Computed values

| crystal | space group | case | theory | result | observed |
|---|---|---|---|---|---|
| HfPt₆Sn | Fm-3m | - | PBE | ρ_calc 18.36 g cm⁻³; ΔE vs. competing phases 29 meV atom⁻¹; crystal binding energy relative to isolated atoms 6.04 eV atom⁻¹; DOS at the Fermi level 0.21 per eV per atom | - |
| cubic BaCl₂ | - | - | r²SCAN+rVV10 | volume per atom 32.3 A^3/atom | volume = 32.95 Å³/atom (diffraction) |
| Pb₂ZrVO₆ | I4mm | gap: HSE06, wavelength: 589, thickness: 500 | r²SCAN+U with independent particles and HSE06's gap, at 589 nm | n at 589 nm (for ħω < direct Eg) 2.36; birefringence at 589 nm (if below the direct band gap) 0.056 | - |
| YPdAu4 | R3m | - | r2SCAN | ρ_calc 14.37 g cm⁻³; crystal binding energy relative to isolated atoms 4.21 eV atom⁻¹; DOS at the Fermi level 0.48 per eV per atom | - |
| K2MnPF | P4/nmm | - | r2SCAN | ρ_calc 2.76 g cm⁻³; ΔE vs. competing phases 32 meV atom⁻¹; crystal binding energy relative to isolated atoms 3.40 eV atom⁻¹ | - |
| chalcopyrite CuAlSe₂ | - | - | HSE06 | formation energy per atom -0.81 eV atom⁻¹ | - |
| MgCrV₂O₆ | R3 | - | r²SCAN+rVV10 | largest site-resolved magnetic moment 2.36 Bohr magnetons; magnetisation μ0M 0.00 T; energy change from FM to the most stable non-FM ordering -11 meV per magnetic atom | - |
| AgMnVO₄ | Pc | - | r2SCAN | formation energy per atom -1.90 eV atom⁻¹ | - |
| Tl₂BaSnTe₄ | I-42m | - | r²SCAN+rVV10 | incompressibility 25 GPa | - |
| YIrSb | Pnma | - | r2SCAN | magnetic moment per atom 0.00 μ_B/atom | - |
| Ba₃P₁₄ | P-1 | - | r²SCAN+rVV10 | volume per atom 26.6 A^3/atom | Ba3P14 (P21/c): volume = 24.94 Å³/atom (diffraction) |
| BaAg₂(CN)₄ | I4/mmm | - | r2SCAN | magnetic moment per atom 0.00 μ_B/atom | - |
| YCrSbO₆ | C2 | - | r²SCAN+U | formation energy per atom -2.47 eV atom⁻¹ | - |
| TlPb2CmTe4 | I4/mmm | - | r2SCAN | largest site-resolved magnetic moment 6.86 Bohr magnetons; magnetisation μ0M 0.00 T; energy change from FM to the most stable non-FM ordering -4 meV per magnetic atom | - |
| Y2InAs | Cmcm | - | r2SCAN | volume per atom 26.5 A^3/atom | - |
| LiLaMnTe3 | P6322 | - | r2SCAN | largest site-resolved magnetic moment 4.51 Bohr magnetons; magnetisation μ0M 0.00 T; energy change from FM to the most stable non-FM ordering -33 meV per magnetic atom | - |
| La₂TcO₅ | C2/c | - | r2SCAN | formation energy per atom -2.94 eV atom⁻¹ | - |
| TiBH | R-3m | - | PBE | incompressibility 198 GPa | - |
| Eu₂Hf₂O₇ | P-4m2 | - | PBEsol | ΔE(f → empty bands) in the Hubbard-I limit 7.7 eV | - |
| Ca₃Mn₄O₈ | R-3m | - | r2SCAN | calculated minimum direct energy gap 1.06 eV | - |
| La₂Be₂MnO₇ | P2₁2₁2 | - | r²SCAN+U | volume per atom 12.2 A^3/atom | - |
| Nd(OH)₃·H₂O | Pnma | - | r²SCAN+rVV10 | volume per atom 9.0 A^3/atom | - |
| Mn3F8 | C2/m | - | r²SCAN+U | largest site-resolved magnetic moment 4.14 Bohr magnetons; magnetisation μ0M 0.00 T; energy change from FM to the most stable non-FM ordering -8 meV per magnetic atom | - |
| Ni₇Rh₈Al | P-42m | - | r2SCAN | volume per atom 12.5 A^3/atom | - |